Benchmark for VOF3 (P21/c)

Volume
- lab: 13.02 Å³/atom (183 K, diffraction)
- calculated, r2SCAN+D3(BJ): 13 Å³/atom
- calculated, PET-OMat-S+D3(BJ) (machine-learned potential): 13.82 Å³/atom
- calculated, PBE+D3(BJ): 13.92 Å³/atom
- calculated, rVV10: 13.37 Å³/atom
- calculated, r2SCAN+rVV10: 12.66 Å³/atom
- calculated, r2SCAN: 13.59 Å³/atom